Calculated properties

Q: What does DFT-LDA give for Tl2ClI in Amm2 (-4.5% uniaxial strain along [100])?
A: The calculated minimum direct band gap is 1.510 eV.

Task: estimate the GFN1-xTB (tight binding) result for SnGe4Si in P3m1.
Answer: Hill-averaged shear modulus GH 28.26 GPa, E_VRH 74.37 GPa, elastic stiffness c11 103.5 GPa, elastic stiffness c12 52.06 GPa, elastic stiffness c13 42.74 GPa and elastic stiffness c33 123.9 GPa

Task: estimate the GGA-PBEsol result for NaLiCr2F8 in Immm.
Answer: magnetic moment per atom 0.50 μB/atom

Task: estimate the GGA-PBEsol result for rutile VO2 in P42/mnm (+2% uniaxial strain along [100]).
Answer: V/N 9.7 A^3/atom
When unstrained VO2 (P42/mnm) is measured, the volume is 9.77 Å³/atom (diffraction).

Q: What does rev-vdW-DF2 give for an atomically thin sheet of Zr₃Se₄Te₂ (cell parameters taken from Pt₃Se₄Te₂) (remark: doubtful)?
A: The vacuum work function is 5.34 eV.

Q: What does GGA-PBEsol give for Cs2AuCoF6 in Fm-3m?
A: The formation energy from the elements is -1.92 eV per atom.

Task: estimate the SevenNet-0 (machine-learned potential) result for ScYO₃ in P3m1.
Answer: V/N 12.7 A^3/atom

Task: estimate the DFT-LDA result for WTaTe₄ in P-6m2 (-1% (0001) biaxial strain).
Answer: calculated VBM–CBM gap 0.00 eV

Q: What does PW91 give for PtIr2Al6 in Pmmm (+1% biaxial strain in the (001) plane)?
A: The calculated VBM–CBM gap is 0.00 eV.

Task: estimate the rev-vdW-DF2 result for BNbO₄ in Cmmm (cell parameters taken from BVO₄).
Answer: lowest q = 0 optical phonon frequency ν_opt (minus sign if imaginary) -528.9 cm^-1

Task: estimate the r2SCAN meta-GGA result for MoNbSe₃Te in P3m1 (-1.6% (0001) biaxial strain).
Answer: calculated VBM–CBM gap 0.00 eV

Task: estimate the r2SCAN meta-GGA result for SnAuCu in I4/mmm (remark: doubtful: it includes the strain energy of another functional's geometry).
Answer: formation energy from the elements -0.07 eV per atom

Task: estimate the GGA-PBEsol result for Ba2SbF in P4/mmm.
Answer: Hill-averaged shear modulus GH 22.95 GPa, E_VRH 56.76 GPa, elastic stiffness c11 73.03 GPa, elastic stiffness c12 30.98 GPa, elastic stiffness c13 13.96 GPa and elastic stiffness c33 63.53 GPa

Task: estimate the WC result for orthorhombic MgSiN₂ in Pna2₁ (strained +3.6% in shear between [001] and [010]).
Answer: electron effective mass m* 0.35 m₀

Q: What does MACE-MPA-0 (machine-learned potential) give for rock-salt LuS in Fm-3m?
A: The formation energy from the elements is -1.88 eV per atom.
In the lab, it shows a formation enthalpy of -416.6 kJ/mol (powder, 298 K, Knudsen effusion mass spectrometry with Gibbs-Duhem integration).

Task: estimate the GGA-PBEsol result for calcite-type FeBO₃ (remark: not the ground state).
Answer: magnetic moment per atom 0.92 μB/atom

Q: What does GGA-PBEsol give for Ti₂CsCP in P4mm?
A: The D_calc is 3.796 g/cm³, the mean nearest-neighbour distance is 2.372 angstrom, the lattice parameter a is 4.043 angstrom, the c-axis length is 7.267 angstrom and the average distance from the Cs site to its first coordination shell is 3.159 angstrom.

Task: estimate the GGA-PBEsol result for BiInSb₂ in P-4m2.
Answer: calculated VBM–CBM gap 0.00 eV

Task: estimate the GFN1-xTB (tight binding) result for GeSi3 in R3m (+3% biaxial strain in the (0001) plane).
Answer: strain energy 19.88 meV atom⁻¹ and avg. in-plane stress (+ = tension) 4.396 GPa

Q: What does GGA-PBE give for TiWCN in P-3m1 (-0.75% (0001) biaxial strain) (remark: doubtful: it includes the strain energy of another functional's geometry)?
A: The strain energy is 6.920 meV atom⁻¹.

Q: What does DFT-LDA give for Fe₃RuC₄ in R3 (-2.25% (11-20) biaxial strain) (remark: doubtful: the gap is so narrow that the bands may be inverted)?
A: The electron effective mass m* is 1.34 m₀.

Task: estimate the PET-OMAD-S (machine-learned potential) result for Hf₂GeSiO₈ in Pmmm.
Answer: Hill-averaged shear modulus GH 96.36 GPa, E_VRH 253.2 GPa, ν (Hill average) 0.314, longitudinal wave velocity of the polycrystalline aggregate 6.840 km/s, S-wave velocity of the polycrystalline material 3.563 km/s and elastic Debye temperature θD 539.0 K

Task: estimate the EAM (force field) result for MoFe₂ in P6₃/mmc (+3% (10-10) biaxial strain).
Answer: strain energy 25.39 meV atom⁻¹ and avg. in-plane stress (+ = tension) 10.17 GPa

Q: What does GGA-PBEsol give for Zn₃Mn₂VTi₂ in Amm2 (+3% (001) biaxial strain) (remark: doubtful)?
A: The magnetic moment per atom is 0.43 μB/atom.